Q: What does HSE06@PBE give for a neutral Se vacancy defect (v_Se) in trigonal Mg₂Zn₂S₃Se (P3m1) (32-atom supercell)?
A: The theoretical largest E_g near the Fermi energy is 2.056 eV and the theoretical energy separation between the highest filled and lowest empty states is 2.056 eV.

Task: estimate the PBE result for neutral interstitial F (Fᵢ) in monoclinic GeSi₅N₈ (Pm) (28-atom supercell, referenced to the pure elements) (remark: doubtful: the run may have ended in a false, metastable or unconverged electronic or spin state).
Answer: formation energy -0.14 eV

Q: What does PBEsol give for a neutral Si vacancy defect (v_Si) (site 1 of 5) in trigonal SnSi₅ (P3̄m1) (Si-rich limit, 36-atom supercell)?
A: The formation energy is 3.02 eV.

Task: estimate the r²SCAN result for a neutral Mo vacancy defect (v_Mo) in monoclinic W₃Mo₂Si₁₀ (C2/m) (30-atom supercell) (remark: doubtful: the average over energy may be far from the value at the Fermi level itself, and can even change the other way).
Answer: mean density of states in a window of roughly ±0.4 eV centred on E_F 0.152 states/eV per atom

Q: What does r²SCAN give for Sn substituting for Bi (3-fold site) in α-Bi2Pd (C2/m) (6.25% Sn)?
A: The a-axis lattice constant is 12.80 Å, the b-axis lattice constant is 4.290 Å, the c lattice constant is 5.725 Å, the doped-site bond distance d_avg, averaged over the 3 nearest neighbours is 2.813 Å and the change in average atomic volume is -0.887 %.

Q: What does PET-OMat-S (machine-learned potential) give for a neutral Sb interstitial in Al4As3Sb (Cm) (under +1.2% of biaxial strain in the (10-10) plane (on the ordered crystal's own axes), 32-atom cell, from the pure elements) (remark: doubtful)?
A: The formation energy is 3.37 eV.

Q: What does PBE give for rhombohedral BaAl₂B₂O₇ (R32)?
A: The average electronic part of the relative permittivity is 2.498, the zero-frequency electronic refractive index (directional average) is 1.581 and the birefringence (n_e − n_o) is -0.081.
Experimentally, it has an electronic permittivity of 2.46 (in the basal plane, square of the refractive index at the longest measured wavelength).

Q: What does PBEsol give for the (101̄0) facet of cadmoselite (CdSe) (14.9 Å thick layer)?
A: The electron affinity is 4.67 eV.
In experiments on CdSe (P63mc), the electron affinity is 4.95 eV (approximate value).

Q: What does PBE+D3(BJ) give for Ga4SeS3 (Cm)?
A: The lowest Γ-point phonon frequency excluding acoustic modes (imaginary reported as negative) is 65.19 cm-1.

Task: estimate the PBE result for a Pb-on-Al substitution (Pb_Al) in H-phase Ti₂AlN (substituted fraction x = 1/8).
Answer: substitution energy E_sub 1.11 eV

Q: What does r²SCAN+D3(BJ) give for rhombohedral AlInO₃ (R3c)?
A: The m_e* is 0.30 m_e.

Task: estimate the PBEsol result for Pb substituting for Ge in a sheet of GeSe (1 in 16).
Answer: substitution energy E_sub -0.34 eV

Q: What does PBEsol give for a (112̄0)-oriented hexagonal BiPd surface (P6₃/mmc) (10.7 Å thick layer) (remark: doubtful)?
A: The mean density of states in a window of roughly ±0.2 eV centred on E_F is 0.544 states/eV per atom.

Task: estimate the SevenNet-0 (machine-learned potential) result for monoclinic Si₃Ge₃N₈ (C2).
Answer: polycrystalline P-wave velocity 8.974 km s⁻¹, transverse elastic wave velocity in the polycrystal 4.970 km s⁻¹ and Debye temperature (elastic) 749.9 K

Q: What does PBEsol give for a (001)-oriented alpha-Cr surface (7.0 Å thick layer) (remark: doubtful)?
A: The work function Φ is 3.76 eV.
In experiments on Cr (Im-3m), the work function is 4.5 eV (approximate).

Task: estimate the r²SCAN+D3(BJ)-ATM result for a Cl-on-Te substitution (Cl_Te) in trigonal PtSTe (P3̄m1) (substituted fraction x = 1/8).
Answer: substitution energy E_sub -0.37 eV

Q: What does r²SCAN give for monoclinic LuZrPtAu₃ (Cm) (remark: doubtful: it includes the strain energy of another functional's geometry)?
A: The mixing enthalpy with respect to C2/m LuZrAu₄ and C2/m LuZrPt₄ is -71.66 meV atom⁻¹.

Q: What does PBEsol give for a neutral Cd vacancy defect (v_Cd) (next to 1 Se and 3 Te) in rhombohedral Cd₂SeTe (R3m) (32-atom supercell, referenced to the pure elements) (remark: doubtful: it includes the strain energy of another functional's geometry)?
A: The formation energy is 2.79 eV.

Q: What does PET-MAD-S 1.6 (machine-learned potential) give for a (100)-oriented tetragonal In₂GaAs₃ surface (I4̄m2) (6.3 Å thick layer)?
A: The surface energy σ is 0.64 J/m^2.

Task: estimate the PBEsol result for a Br-on-Se substitution (Br_Se) in a sheet of NbSSe (with 25% bromine).
Answer: thickness between the outermost atoms 3.264 Å, doped-site bond distance d_avg, averaged over the 3 nearest neighbours 2.673 Å and ΔA_atom/A_atom -0.162 %

Q: What does PBE give for the (110) surface of TiZrC2 (P4/mmm) (6.8 Å film)?
A: The work function Φ is 3.97 eV.

Task: estimate the PBEsol result for trigonal Ga₂AlAsSb₂ (P3m1).
Answer: lowest Γ-point phonon frequency excluding acoustic modes (imaginary reported as negative) 42.67 cm-1

Q: What does r²SCAN+D3(BJ) give for monoclinic Bi₂InSbTe₆ (Pm)?
A: The mean layer spacing is 10.32 Å.

Q: What does SevenNet-l3i5 (machine-learned potential) give for orthorhombic Si₃C₂Ge (Imm2)?
A: The V/N is 13.7 A^3/atom.

Q: What does r²SCAN give for a neutral Ge vacancy defect (v_Ge) (site 6 of 6) in trigonal Ge₃Si (P3m1) (Ge-rich limit, 32-atom supercell) (remark: doubtful: it includes the strain energy of another functional's geometry)?
A: The formation energy is 2.91 eV.

Task: estimate the SevenNet-l3i5 (machine-learned potential) result for a (112̄0)-oriented trigonal Ga₂PAs surface (P3m1) (7.8 Å thick layer).
Answer: surface energy σ 0.56 J/m^2

Q: What does PBEsol give for a (100)-oriented orthorhombic Co₂NiSi₆ surface (Immm) (3.8 Å thick layer)?
A: The mean distance to the closest neighbouring atom is 2.280 Å, the z_max − z_min of the slab's atomic positions is 2.104 Å and the minimum interatomic distance is 2.269 Å.

Q: What does PBEsol give for a Pb-on-In substitution (Pb_In) (site 1 of 2) in orthorhombic YIn₃N₄ (Pmmm) (with 8.33% lead)?
A: The mean density of states in a window of roughly ±0.4 eV centred on E_F is 0.080 states/eV per atom.

Q: What does PBEsol give for cubic Cr₂VO₄ (Fd3̄m)?
A: The mean density of states in a window of roughly ±0.4 eV centred on E_F is 0.507 states/eV per atom, the electron spin polarization in an energy window around E_F is 53.48 % and the largest on-site spin moment is 2.868 Bohr magnetons.

Q: What does HSE06@PBE give for tetragonal Na₂CdSnS₄ (I4̄2m)?
A: The theoretical band gap E_g is 2.92 eV.

Task: estimate the r²SCAN result for the (110) surface of TiRuNiAl (P4mm) (8.6 Å film).
Answer: work function Φ 4.57 eV

Task: estimate the PBEsol result for a (112̄0)-oriented hexagonal ZrTe surface (P6̄m2) (3.8 Å thick layer).
Answer: mean density of states in a window of roughly ±0.2 eV centred on E_F 1.445 states/eV per atom